First-principles data

Compound; Symmetry; System; Method; Result; experiment
tetragonal CaYTe₂; P4/mmm, tetragonal; -; r2SCAN meta-GGA; cell volume per atom 30.4 Å³ per atom; -
hexagonal PdPt₂Te₃; P6₃/mmc, hexagonal; (101̄1) surface plane; r2SCAN+rVV10; specific surface energy 0.67 J/m²; -
tetragonal VSbO₄; I4₁/a, tetragonal; -; DD-r2SCANH with spin-orbit coupling; smallest vertical gap relative to the band gap Eg, both from DD-r2SCANH 0.20 eV; -
Bi4Te3S3; R3m; -; r2SCAN+rVV10; total magnetic moment per atom 0.00 μ_B/atom; -
orthorhombic Fe₄As₂O₉; Pbam, orthorhombic; -; r2SCAN+U; "ρ 4.44 g/cc; formation energy with respect to competing phases 14 meV per atom"; -
orthorhombic B₂CN; Amm2, orthorhombic; -; r2SCAN meta-GGA; cell volume per atom 10.3 Å³ per atom; -
orthorhombic LiMgPt; Cmcm, orthorhombic; -; DFT (PBEsol); formation energy from the elements -0.61 eV atom⁻¹; -
CoCr3RhO12; P-1; -; r2SCAN+U; "maximum local moment m_max 2.61 μ_B; spontaneous magnetization 0.19 T; energy change from FM to the most stable non-FM ordering 5 meV per magnetic atom"; -
LiScRhSb; F-43m; -; DFT (PBEsol); "ρ 7.15 g/cc; formation energy with respect to competing phases -29 meV per atom"; -
tetragonal MnPtO₄; I4₁md, tetragonal; -; r2SCAN meta-GGA; total magnetic moment per atom 0.00 μ_B/atom; -
orthorhombic CuTa₂O₆; Pmmm, orthorhombic; temperature: 300; r2SCAN+U; "relative weight of four-phonon processes in the scattering of heat-conducting phonons at 300 K (r2SCAN+U Boltzmann transport) 8.4 %; Λ50 (r2SCAN+U phonon BTE, 300 K) 26.7 nm"; -
cubic In₄ON₃; P4̄3m, cubic; -; r2SCAN+rVV10, from the optical spectrum; Drude plasma frequency 3.38 eV; -
orthorhombic Na₂CuSb; Cmcm, orthorhombic; temperature: 600, bands: hse06, carriers: holes, doping: 19; phonons at Γ and the response to a field (r2SCAN+rVV10); "εs (AMSET input) 15.4; effective polar-mode energy Epo 19 meV"; -
orthorhombic Mg₂NiCuGeP; Pmm2, orthorhombic; -; DFT (PBEsol); bulk elastic modulus 97 GPa; -
ferberite (FeWO₄); -; -; r2SCAN meta-GGA; "ρ 7.65 g/cc; E_coh 6.05 eV atom⁻¹"; density = 7.51 g/cm³ (ferberite, 298 K)
triclinic CuNiF₆; P1̄, triclinic; -; r2SCAN+U; "ρ 4.56 g/cc; formation energy with respect to competing phases 24 meV per atom"; -
tetragonal SrAgSF; P4/nmm, tetragonal; -; r2SCAN meta-GGA; cell volume per atom 18.8 Å³ per atom; -
η-AuSn4; Ccce; -; r2SCAN meta-GGA; formation energy from the elements 0.03 eV atom⁻¹; AuSn4 (η, Aea2): formation enthalpy = -38.7 kJ/mol (273 K)
RbBa3Ca12Nb16O48; Pm; -; r2SCAN meta-GGA; "photon-energy span of the optically clear window above the lowest-lying plasmon mode 2.62 eV; bandwidth of hyperbolic dispersion 0.00 eV; C*ab 60; CIELAB lightness 36; CIE a* 58; b* 17"; -
tetragonal Mg₆Ga₂N; P4/mmm, tetragonal; (001) surface plane; r2SCAN meta-GGA; specific surface energy 0.92 J/m²; -
rhombohedral ZnGa₄P₄S; R3m, rhombohedral; -; r2SCAN+rVV10; "shear modulus μ 52 GPa; tensile modulus 131 GPa"; -
orthorhombic Li₂PtO₃; Fddd, orthorhombic; -; G0W0@r2SCAN (with r2SCAN's spin-orbit coupling added); "calculated spin-orbit-corrected G0W0 minimum direct gap 4.06 eV; calculated Eg,dir − Eg (G0W0+SOC) 0.02 eV"; -
Be2SiO4; I-42d; -; r2SCAN, Reuss's bound at 300 K; Reuss bulk modulus KR at 300 K (r2SCAN) 197.0 GPa; Be2SiO4 (R-3): bulk modulus = 201 GPa (high-pressure X-ray diffraction)
tetragonal BeAl₂Se₄; I4̄, tetragonal; -; HSE06 hybrid DFT; calculated bandgap 3.28 eV; -
tetragonal Cu₂MgSiTe₄; I4̄2m, tetragonal; -; HSE06 hybrid DFT; calculated bandgap 1.57 eV; -
orthorhombic Hf₂NbAl; Cmcm, orthorhombic; (221) surface plane; r2SCAN meta-GGA; work function 4.22 eV; -
tetragonal AgReO₄; I4₁/a, tetragonal; temperature: 300; Boltzmann equation in PET-MAD, on a structure that the potential relaxed and DFT didn't; mean relative phonon linewidth at 300 K (BTE, machine-learning potential) 8.64 %; -
AgInSiSe4; I-4; -; r2SCAN+rVV10; "ρ 5.27 g/cc; formation energy with respect to competing phases 24 meV per atom; E_coh 3.56 eV atom⁻¹"; -
CePd6O8; Fm-3m; temperature: 300, mass of: Ce, mass: 91.2; Boltzmann equation in r2SCAN, with Ce's mass set to 91.2; "average lattice thermal conductivity at 300 K (BTE, r2SCAN) with the atomic mass of one element changed 34.78 W/m-K; largest eigenvalue of κ_lat (r2SCAN, phonon BTE, T = 300 K, one element's mass altered) 34.78 W/m-K; smallest principal component of the lattice thermal conductivity tensor at 300 K from the Boltzmann transport equation with r²SCAN and a modified mass for one element 34.78 W/m-K; ratio of maximum to minimum directional lattice thermal conductivity at 300 K from the Boltzmann transport equation with r2SCAN and an altered atomic mass for one element 1.00; direction-averaged κL at 300 K without isotope scattering (r2SCAN phonon BTE, modified atomic mass for one element) 39.11 W/m-K; average phonon linewidth-to-frequency ratio at 300 K from the r2SCAN Boltzmann transport equation with the mass of one element modified 0.32 %"; -
monoclinic ordered Mg₀.₅Zn₀.₅Sb₂; P2₁/c, monoclinic; -; r2SCAN+rVV10; "ρ 4.80 g/cc; E_coh 2.53 eV atom⁻¹"; -
Zr4Mo3Re3Tc2; R-3m; -; the Boltzmann equation for a metal (r2SCAN, scaled by Ziman's formula, with PBEsol's spin-orbit correction); phonon-limited resistivity at 77 K from the Ziman formula (r2SCAN, including any spin-orbit correction) 12.48 μΩ-cm; -
orthorhombic MnGeO₄; Pmn2₁, orthorhombic; -; HSEsol; formation energy from the elements -1.79 eV atom⁻¹; -